Computed values

Q: What does r2SCAN give for Ba<sub>4</sub>SnPbO<sub>8</sub> [Cmmm]?
A: The mean Sn–neighbor distance (6 nearest neighbors) is 2.074 Å.

Task: estimate the PBEsol result for the Pb<sub>2</sub>SeTe(110) surface [Pmc2<sub>1</sub>] (9.5-Å-thick slab).
Answer: conduction band minimum below the vacuum level 4.11 eV

Q: What does PBEsol give for Ba<sub>2</sub>Ag<sub>2</sub>PBi [P-6m2]?
A: The lattice parameter along the a axis is 4.708 Å.

Task: estimate the PBE result for HfZr<sub>2</sub>TiS<sub>4</sub>O<sub>4</sub> [C2] (remark: doubtful: it includes the strain energy of another functional's geometry).
Answer: energy of mixing ΔE<sub>mix</sub> (reference states: HfZr<sub>2</sub>TiO<sub>8</sub> and HfZr<sub>2</sub>TiS<sub>8</sub>, both in space group C222) 195.2 meV atom⁻¹

Task: estimate the PBEsol result for Sc3InAlN5 [Cm].
Answer: shortest interatomic distance d<sub>min</sub> 2.048 Å

Q: What does PET-OMat-S+D3(BJ) (machine-learned potential) give for an ultrathin sheet of HfZrS<sub>4</sub> [C2/m] (3-layer stack)?
A: The cleaving energy is 0.44 J m-2.

Q: What does PBE+D3(BJ) give for an ultrathin sheet of TaWSe<sub>4</sub> [C2/m] (1L)?
A: The cleaving energy is 0.60 J m-2.

Task: estimate the WC result for the (101) surface of Ni2B [I4/mcm] (8.1 Å film) (remark: doubtful: it includes the strain energy of another functional's geometry).
Answer: surface energy γ 2.62 J m-2

Q: What does PBEsol give for the SiC(11-20) surface [P-6m2] (9.3-Å-thick slab)?
A: The IP is 5.05 eV.
In the lab, SiC (cubic, F-43m) shows an ionisation energy of 7 eV (photoemission threshold).

Task: estimate the PBEsol result for substitutional Ga on the Ge site (GaGe) (site 5 of 7) in Ge<sub>7</sub>C [P3m1] (3.57% Ga doping).
Answer: lattice parameter along the a axis 3.818 Å, c-axis length 12.74 Å, average distance from the dopant site to its 4 nearest neighbors 2.394 Å and atomic volume change ΔΩ/Ω<sub>0</sub> -0.131 %

Q: What does PBEsol give for substitutional Cd on the Cu site (CdCu) (site 1 of 2) in Cu<sub>3</sub>SbSe<sub>4</sub> [I-42m] (16.7% Cd doping) (remark: doubtful: the average over energy may be far from the value at the Fermi level itself, and can even change the other way)?
A: The mean density of states in a window of roughly ±0.4 eV centred on E<sub>F</sub> is 0.407 states/eV per atom.

Q: What does r2SCAN give for substitutional Pt on the Ag site (PtAg) in Ta<sub>2</sub>AgAl<sub>5</sub> [P4/mmm] (on 1 of 4 sublattice sites)?
A: The substitution energy E<sub>sub</sub> is -2.33 eV.

Task: estimate the PBEsol result for In<sub>2</sub>CTe [R3m] (remark: doubtful).
Answer: mean density of states in a window of roughly ±0.2 eV centred on E<sub>F</sub> 0.019 states/eV per atom

Task: estimate the r2SCAN result for spinel CdCr2O4 [Fd-3m].
Answer: computed largest gap near E<sub>F</sub> 2.088 eV and computed HOMO-LUMO energy gap ΔE<sub>HL</sub> 2.088 eV

Task: estimate the PBE+D3(BJ) result for WAsBr [Pm].
Answer: computed band-gap energy 0.00 eV

Task: estimate the TPSS result for Lu<sub>2</sub>TaNbO<sub>8</sub> [P2].
Answer: hole conductivity effective mass (directional harmonic mean) 1.713 m₀

Task: estimate the LDA result for Rb2Sn4Cl5Br5 [Cm].
Answer: cell volume per atom 27.3 Å³ per atom

Task: estimate the r2SCAN result for the (111) surface of vacancy-ordered double perovskite Rb2SnCl6 [Fm-3m] (5.8 Å film).
Answer: mean nearest-neighbour distance 2.664 Å, extent of the slab's atomic coordinates along the surface normal 2.818 Å and shortest interatomic distance d<sub>min</sub> 2.452 Å

Q: What does PBEsol give for Ta<sub>2</sub>Nb<sub>3</sub>P<sub>5</sub> [P-6m2]?
A: The computed HOMO-LUMO energy gap ΔE<sub>HL</sub> is 0.000 eV.

Task: estimate the HSE06 result for an ultrathin sheet of HfPtSe<sub>4</sub>.
Answer: IP 5.61 eV

Q: What does PBEsol give for tetragonal CsAuI<sub>3</sub> perovskite [I4/mmm]?
A: The cell volume per atom is 39.7 Å³ per atom.
Measurements on it find a volume of 41.49 Å³/atom (297 K, diffraction).

Q: What does PBE+D3(BJ) give for a sheet of beta-InSe [P63/mmc] (2 layers)?
A: The computed band-gap energy is 1.04 eV.
Experimentally, InSe (P63/mmc) has a band gap of 1.34 eV (as the energy of the lowest free exciton, at 17 K, by optical absorption, on a single crystal).

Q: What does r2SCAN give for the PbSn<sub>4</sub>Se<sub>5</sub>(100) surface [I4/mmm] (8.6-Å-thick slab) (remark: doubtful: it includes the strain energy of another functional's geometry)?
A: The surface energy γ is 0.21 J m-2.

Q: What does PBEsol give for the (11-20) surface of CuPt-ordered InAlP2 [R3m] (8.0 Å film)?
A: The IP is 5.55 eV.